Computed values

In3Ga2AsSb4 (#160) was studied in DFT (PBE), where its lattice constant a equals 4.515 Å, its lattice constant c equals 55.27 Å, its density equals 5.340 g/cm³, its mean distance to the nearest neighbour equals 2.705 Å and its shortest distance between two atoms equals 2.499 Å.
Within DFT (PBE), InCu7O4 (#12) is found to have a lattice constant a of 6.414 Å, a lattice constant b of 6.056 Å and a lattice constant c of 9.218 Å.
Within DFT (PBEsol), Tl-site Sn in CsCl-type MgTl (doped with 12.5% tin) is found to have a lattice constant a of 3.608 Å, a mean distance from the doped site to its 8 nearest neighbours of 3.148 Å and a change in volume per atom of -0.694 %.
Ge substituting for Al (site 5 of 5) in WMoAl10 (P312) (1 in 40) was studied in DFT (PBE), where its lattice constant a equals 4.918 Å, its lattice constant c equals 8.870 Å, its mean distance from the doped site to its 12 nearest neighbours equals 2.808 Å and its change in volume per atom equals 0.079 %.
Hg-site Al (next to 1 S and 3 Se) in ordered HgS0.5Se0.5 (#156) (1 out of 16) was studied in r2SCAN meta-GGA, where its lattice constant a equals 4.264 Å, its lattice constant c equals 14.01 Å, its mean distance from the doped site to its 4 nearest neighbours equals 2.400 Å and its change in volume per atom equals -0.691 %.
Within DFT-LDA, Ag-site Mg (next to 12 Ag) in LiAg7 (#225) (1 out of 28) is found to have a lattice constant a of 7.963 Å, a mean distance from the doped site to its 12 nearest neighbours of 2.814 Å and a change in volume per atom of 0.020 %.
Within r2SCAN meta-GGA, Te-site Cl in ordered Mg0.75Zn0.25Te (#215) (1 out of 16) is found to have a lattice constant a of 6.378 Å, a mean distance from the doped site to its 4 nearest neighbours of 2.985 Å and a change in volume per atom of 0.128 %.
SrZrNb2O8 (C2) was studied in DFT (PBE), where its lattice constant a equals 7.140 Å, its lattice constant b equals 11.20 Å and its lattice constant c equals 5.120 Å.
ordered W0.5Mo0.5 (#12) was studied in r2SCAN meta-GGA, where its lattice constant a equals 9.992 Å, its lattice constant b equals 3.160 Å, its lattice constant c equals 8.940 Å, its density equals 14.72 g/cm³, its mean distance to the nearest neighbour equals 2.734 Å and its β of the conventional cell equals 116.6 °.
B2 ruthenium aluminide was studied in DFT-LDA, where its lattice constant a equals 2.958 Å. In the lab, it shows a = 2.992 Å (quoted from Fleischer et al.).
P substituting for O (site 2 of 2) in SnO2 (Cmmm) (under -2.4% of biaxial strain in the (110) plane, 12.5% P) was studied in DFT (PBE), where its lattice constant a equals 6.689 Å, its lattice constant b equals 7.959 Å, its lattice constant c equals 3.165 Å, its mean distance from the doped site to its 3 nearest neighbours equals 2.273 Å and its change in volume per atom equals 14.42 %.
Within DFT (PBEsol), NbSiAs (#129) is found to have a lattice constant a of 3.475 Å, a lattice constant c of 7.877 Å, a density of 6.842 g/cm³, a mean distance to the nearest neighbour of 2.595 Å and a shortest distance between two atoms of 2.457 Å. Experiment gives it a = 3.491, c = 7.899 Å.
Mg3Zn2HgO6 (#5) was studied in DFT (PBEsol), where its lattice constant a equals 10.27 Å, its lattice constant b equals 4.704 Å, its lattice constant c equals 6.562 Å, its density equals 5.473 g/cm³, its mean distance to the nearest neighbour equals 1.995 Å and its β of the conventional cell equals 106.8 °.
Within DFT (PBE), Al-site Hg in InGa2AlO6 (#146) (1 out of 4) is found to have a lattice constant a of 5.204 Å, a lattice constant c of 13.95 Å, a mean distance from the doped site to its 6 nearest neighbours of 2.291 Å and a change in volume per atom of 4.565 %.
Within PBE+D3(BJ), TiSnS4 (#10) is found to have a lattice constant a of 5.570 Å, a lattice constant b of 3.524 Å and a lattice constant c of 6.256 Å.
ordered Ta0.2Nb0.8N (#38) was studied in DFT (PBEsol), where its lattice constant a equals 2.860 Å, its lattice constant b equals 2.932 Å and its lattice constant c equals 25.39 Å.
Within r2SCAN meta-GGA, BaPtSb (#187) is found to have a lattice constant a of 4.568 Å and a lattice constant c of 4.956 Å. Measurements on it find a = 4.535, c = 4.884 Å (ordered AlB2 type).
CrWB2 (#38) was studied in DFT-LDA, where its lattice constant a equals 2.971 Å, its lattice constant b equals 3.026 Å, its lattice constant c equals 8.101 Å, its density equals 11.74 g/cm³, its mean distance to the nearest neighbour equals 2.008 Å and its shortest distance between two atoms equals 1.788 Å.
Within DFT (PBE), TeSe5 (P1) is found to have a lattice constant a of 4.516 Å, a lattice constant b of 6.830 Å and a lattice constant c of 6.846 Å.
orthorhombic germanium monosulfide (#62) was studied in rev-vdW-DF2, where its lattice constant a equals 10.60 Å, its lattice constant b equals 3.678 Å and its lattice constant c equals 4.303 Å. In the lab, it shows a = 10.47, b = 3.641, c = 4.297 Å (diffraction, on the paper's own axes).
double perovskite Ba2LiOsO6 was studied in DFT (PBEsol), where its lattice constant a equals 8.049 Å, its density equals 7.233 g/cm³, its mean distance to the nearest neighbour equals 2.105 Å and its shortest distance between two atoms equals 1.889 Å. In experiments on it, a = 8.079 Å (10 K, time-of-flight neutron powder diffraction).
Within DFT (PBEsol), ordered Sn0.125Si0.375Ge0.5 (#215) is found to have a lattice constant a of 5.689 Å.
Within rev-vdW-DF2, nickel gallium sulfide (NiGa2S4) (#164) is found to have a lattice constant a of 3.618 Å, a lattice constant c of 12.00 Å, a density of 3.982 g/cm³, a mean distance to the nearest neighbour of 2.282 Å and a mean spacing of the layers of 12.00 Å. Experimentally, NiGa2S4 (P-3m1) has a = 3.625, c = 11.996 Å (FeGa2S4 type).
KNbS3 (#160) was studied in DFT (PBEsol), where its lattice constant a equals 6.824 Å, its lattice constant c equals 8.505 Å, its density equals 3.314 g/cm³, its mean distance to the nearest neighbour equals 2.497 Å and its mean distance from Nb to its 3 nearest neighbours equals 2.275 Å.
N-site Si (next to 6 Sc) in ordered Sc0.75Al0.25N (#221) (1 out of 16) was studied in DFT (PBE), where its lattice constant a equals 4.499 Å, its mean distance from the doped site to its 6 nearest neighbours equals 2.405 Å and its change in volume per atom equals 4.700 %.
Within DFT (PBEsol), Ag-site Cd (site 3 of 4) in silver aluminum telluride (AgAlTe2) (#6) (doped with 12.5% cadmium) is found to have a lattice constant a of 7.600 Å, a lattice constant b of 7.802 Å, a lattice constant c of 7.324 Å, a mean distance from the doped site to its 4 nearest neighbours of 2.870 Å and a change in volume per atom of 0.763 %.
Hg-site In in MgCdHgS3 (#156) (1 out of 4) was studied in r2SCAN meta-GGA, where its lattice constant a equals 4.143 Å, its lattice constant c equals 10.10 Å, its mean distance from the doped site to its 4 nearest neighbours equals 2.504 Å and its change in volume per atom equals 1.297 %.
Sn-site Ta in SnSSe (#164) (doped with 25% tantalum) was studied in PBE+D3(BJ), where its lattice constant a equals 3.662 Å, its lattice constant c equals 11.86 Å, its mean distance from the doped site to its 6 nearest neighbours equals 2.583 Å and its change in volume per atom equals -3.996 %.
Within DFT (PBEsol), Ni-site Pt in half-Heusler TiNiSi (1 out of 8) is found to have a lattice constant a of 5.562 Å, a mean distance from the doped site to its 8 nearest neighbours of 2.485 Å and a change in volume per atom of 2.480 %.
Se-site P (site 4 of 4) in ordered Hf0.5Zr0.5Se2 (#164) (1 out of 24) was studied in PBE+D3(BJ), where its lattice constant a equals 3.718 Å, its lattice constant c equals 23.92 Å, its mean distance from the doped site to its 3 nearest neighbours equals 2.538 Å and its change in volume per atom equals -1.688 %.
Within DFT (PBEsol), Sn-site In in ordered Si0.5Ge0.375Sn0.125 (#156) (1 out of 4) is found to have a lattice constant a of 3.969 Å, a lattice constant c of 13.23 Å, a mean distance from the doped site to its 4 nearest neighbours of 2.523 Å and a change in volume per atom of -0.239 %.
Within DFT (PBE), TiSiC2 (#160) is found to have a lattice constant a of 3.192 Å, a lattice constant c of 16.11 Å, a density of 3.504 g/cm³, a mean distance to the nearest neighbour of 1.939 Å and a mean distance from Ti to its 4 nearest neighbours of 2.026 Å.